First-principles data

TiAg₂Cs₂Te₄ (space group P4₂/mcm, #132) by GGA-PBEsol (remark: without LO-TO splitting) => highest phonon wavenumber at q = 0 (without LO–TO splitting) 281 cm⁻¹
MoW₂Si₆ (space group C222, #21), -1% equibiaxial strain in (001) by GGA-PBEsol (remark: without LO-TO splitting) => highest phonon wavenumber at q = 0 (without LO–TO splitting) 426 cm⁻¹
ordered AlAs₀.₅Sb₀.₅ (space group P3m1, #156) by GGA-PBE (remark: without LO-TO splitting) => highest phonon wavenumber at q = 0 (without LO–TO splitting) 344 cm⁻¹
ordered Ba₀.₅Sr₀.₅HfO₃ (space group Fm3̄m, #225) by GGA-PBEsol (remark: without LO-TO splitting) => highest phonon wavenumber at q = 0 (without LO–TO splitting) 838 cm⁻¹
marcasite-type ruthenium diarsenide by r²SCAN (remark: without LO-TO splitting) => highest phonon wavenumber at q = 0 (without LO–TO splitting) 303 cm⁻¹
InBPSb (space group R3m, #160) by r²SCAN (remark: without LO-TO splitting) => highest phonon wavenumber at q = 0 (without LO–TO splitting) 681 cm⁻¹
zinc-blende carborundum, +2% equibiaxial strain in (001) by GGA-PBEsol (remark: without LO-TO splitting) => highest phonon wavenumber at q = 0 (without LO–TO splitting) 768 cm⁻¹; vs observed: unstrained SiC (3C (zinc blende), F-43m): highest zone-centre phonon = 797.5 cm⁻¹ (292 K, FTIR reflectance)
MoTiSi₂ (space group Pmmm, #47) by GGA-PBE (remark: without LO-TO splitting) => highest phonon wavenumber at q = 0 (without LO–TO splitting) 421 cm⁻¹
Hg₂La (space group P6/mmm, #191), keeping the LaGa₂ lattice by PET-OMat-S (machine-learned potential) (remark: without LO-TO splitting) => highest phonon wavenumber at q = 0 (without LO–TO splitting) 240 cm⁻¹
ordered WS₁.₇₅Se₀.₂₅ (space group P3m1, #156), +2.4% equibiaxial strain in (0001) by PBE+D3(BJ) (remark: without LO-TO splitting) => highest phonon wavenumber at q = 0 (without LO–TO splitting) 423 cm⁻¹
FeSi-type ruthenium monosilicide, pressurized to 3 GPa by GGA-PBE (remark: without LO-TO splitting) => highest phonon wavenumber at q = 0 (without LO–TO splitting) 440 cm⁻¹
RbCd2AsSe (space group I-4m2) by GGA-PBE (remark: without LO-TO splitting) => highest phonon wavenumber at q = 0 (without LO–TO splitting) 184 cm⁻¹
wurtzite ZnO (space group P63mc), +2.4% uniaxial strain along [0001], other dimensions held by Tersoff (force field) (remark: without LO-TO splitting) => highest phonon wavenumber at q = 0 (without LO–TO splitting) 642 cm⁻¹; vs observed: unstrained ZnO (P63mc): highest zone-centre phonon = 551.7 cm⁻¹ (single crystal, 10 K, inelastic neutron scattering)
zinc silicon nitride (ZnSiN₂) (space group R3m, #160) by PET-MAD-S 1.6 (machine-learned potential) (remark: without LO-TO splitting) => highest phonon wavenumber at q = 0 (without LO–TO splitting) 1014 cm⁻¹
cadmium monosulfide (CdS) (space group P6₃mc, #186), keeping the CdSe lattice by GGA-PBEsol (remark: without LO-TO splitting) => highest phonon wavenumber at q = 0 (without LO–TO splitting) 244 cm⁻¹; vs observed: CdS (F-43m): highest zone-centre phonon = 246 cm⁻¹ (film, 4.1 nm, 100 K, in situ resonant Raman)
Sn3SiO8 (space group R-3), +1.6% biaxial strain in the (0001) plane by GGA-PBEsol (remark: without LO-TO splitting) => highest phonon wavenumber at q = 0 (without LO–TO splitting) 692 cm⁻¹